First-principles data

Calculations on SnSi7 (Cm) (+3% uniaxial strain along [100]) with PBEsol yield a mean atomic volume of 21.9 A^3/atom.
Calculations on L10 MnPd (P4/mmm) with r²SCAN (remark: not the ground state) yield a mean atomic volume of 15.0 A^3/atom. In the lab, it shows a volume of 14.84 Å³/atom (diffraction).
With GFN1-xTB (tight binding), we obtain for Ga5AlN6 (P31m) (+1% uniaxial strain along [11-20]) a mean atomic volume of 12.9 A^3/atom.
Calculations on PdAuSn$_8$ (C222) (+1.5% uniaxial strain parallel to [010]) with LDA yield a mean atomic volume of 23.7 A^3/atom.
With PBE, we obtain for zincblende SiGe a mean atomic volume of 21.9 A^3/atom.
With rev-vdW-DF2, we obtain for NbSn$_2$S$_3$Se$_3$ (P3m1) (-3% biaxial strain parallel to (0001)) a mean atomic volume of 22.7 A^3/atom.
With PBE, we obtain for Ti$_2$MnIr (P4/mmm) a mean atomic volume of 14.0 A^3/atom.
With r2SCAN+D3(BJ), we obtain for alpha-AuO$_2$F$_6$ (pressurized to 4 GPa) a mean atomic volume of 11.2 A^3/atom. Experiment gives AuO2F6 (P-1) at ambient pressure a volume of 13.06 Å³/atom (diffraction).
Calculations on La$_2$NClI$_2$ (P$\bar{4}$m2) with SevenNet-l3i5 (machine-learned potential) yield a mean atomic volume of 29.2 A^3/atom.
With PBE, we obtain for rock-salt SrTe (Fm-3m) (+1.2% uniaxial strain along [001]) a mean atomic volume of 38.3 A^3/atom.
Calculations on NbW$_2$MoS$_8$ (P3m1) (pressurized to 1 GPa) with PBE+D3(BJ) yield a mean atomic volume of 17.3 A^3/atom.
With PET-MAD-S 1.6 (machine-learned potential), we obtain for SrCaPt$_{10}$ (P6/mmm) a mean atomic volume of 18.4 A^3/atom.
With PBEsol, we obtain for Ge$_2$Si$_3$C$_5$ (P3m1) a mean atomic volume of 11.1 A^3/atom.
With LDA, we obtain for h-BN (P63/mmc) (+1% biaxial strain in the (0001) plane) a mean atomic volume of 8.9 A^3/atom. In experiments on unstrained BN (P63/mmc), the volume is 9.04 Å³/atom (diffraction).
With PBE, we obtain for Nb3TiS8 (C2/m) a mean atomic volume of 20.3 A^3/atom.
Calculations on wolframite-type scandium tantalate with SevenNet-0 (machine-learned potential) yield a mean atomic volume of 12.0 A^3/atom.
With MACE-MPA-0+D3(BJ) (machine-learned potential), we obtain for Ga5Al3Se8 (P3m1) a mean atomic volume of 24.7 A^3/atom.
With LDA, we obtain for infinite-layer CaCuO$_2$ (+2.4% biaxial strain parallel to (001)) a mean atomic volume of 11.5 A^3/atom.
Calculations on tetragonal CeCu2Ge2 (I4/mmm) with PET-OMat-S (machine-learned potential) yield a mean atomic volume of 17.6 A^3/atom.
With SevenNet-0 (machine-learned potential), we obtain for tetragonal perovskite PTO a mean atomic volume of 14.3 A^3/atom. When PbTiO3 (P4mm) is measured, the volume is 12.63 Å³/atom (diffraction).
With PBEsol, we obtain for InGa$_6$Sb$_7$ (Imm2) (-0.75% uniaxial strain parallel to [010]) a mean atomic volume of 29.3 A^3/atom.
Calculations on Cr$_4$Sn$_2$CN (P$\bar{3}$m1) with PBEsol yield a mean atomic volume of 12.4 A^3/atom.
Calculations on Cu2In2Se3S (C2) (+0.8% uniaxial strain along [010]) with PBE yield a mean atomic volume of 24.4 A^3/atom.
With PET-OMAD-S (machine-learned potential), we obtain for WNi$_2$Al (Fm$\bar{3}$m) (pressurized to 4 GPa) a mean atomic volume of 12.3 A^3/atom.
Calculations on 2H-silver with BLYP yield a mean atomic volume of 19.2 A^3/atom. Experiment gives it a volume of 17.81 Å³/atom (diffraction).
Calculations on PZO (PbZrO$_3$) (P4mm) with PET-MAD-S 1.6 (machine-learned potential) yield a mean atomic volume of 14.6 A^3/atom. Experiment gives PbZrO3 (Pbam) a volume of 14.25 Å³/atom (300 K, diffraction).
With PBEsol, we obtain for ZrGeSi$_2$Se$_8$ (I$\bar{4}$) a mean atomic volume of 21.9 A^3/atom.
With PBE, we obtain for MgCd$_3$S$_4$ (Amm2) (-1.5% uniaxial strain parallel to [001]) a mean atomic volume of 25.1 A^3/atom.
With r²SCAN, we obtain for SnPbSSe (R3m) a mean atomic volume of 27.0 A^3/atom.
Calculations on graphite (carbon) (P6$_3$/mmc) (+2% biaxial strain parallel to (0001)) with rVV10 yield a mean atomic volume of 9.3 A^3/atom. In the lab, unstrained C (P63/mmc) shows a volume of 8.82 Å³/atom (diffraction).
With EAM (force field), we obtain for TiFe (Pm$\bar{3}$m) a mean atomic volume of 14.1 A^3/atom. In experiments on it, the volume is 13.18 Å³/atom (diffraction).
With r²SCAN, we obtain for Ga$_5$InN$_6$ (P4/mmm) a mean atomic volume of 10.1 A^3/atom.